DFT results

KLi<sub>2</sub>P (R-3m, #166) by r2SCAN0 → calculated minimum vertical band gap 2.207 eV
ordered Si<sub>0.5</sub>Ge<sub>0.5</sub> (Fmmm, #69), at 3 GPa by M06-SX → calculated minimum vertical band gap 0.404 eV
ordered ZnS<sub>0.375</sub>Se<sub>0.125</sub>Te<sub>0.5</sub> (P3m1, #156) by r2SCAN → calculated minimum vertical band gap 0.797 eV
In<sub>2</sub>PbBr<sub>2</sub>I<sub>2</sub> (C2/m, #12), +2.4% biaxial strain in the (100) plane by M05 → calculated minimum vertical band gap 3.128 eV
chalcopyrite MgSiP2 (I-42d), at 0.5 GPa by PBEsol → calculated minimum vertical band gap 1.118 eV; vs experiment: MgSiP2 (chalcopyrite, I-42d) at ambient pressure: band gap 2.34 eV (UV-vis-NIR transmittance)
ordered Cd<sub>0.25</sub>Hg<sub>0.25</sub>Zn<sub>0.5</sub>S (R3m, #160), -1.5% uniaxial strain along [11-20] by DD-r2SCANH → calculated minimum vertical band gap 1.956 eV
ordered Ga<sub>0.5</sub>Al<sub>0.5</sub>N (Pmmn, #59), at 8 GPa by HSE06 → calculated minimum vertical band gap 4.095 eV
α-AgAlO<sub>2</sub>, at 3 GPa by HSE06 → calculated minimum vertical band gap 4.173 eV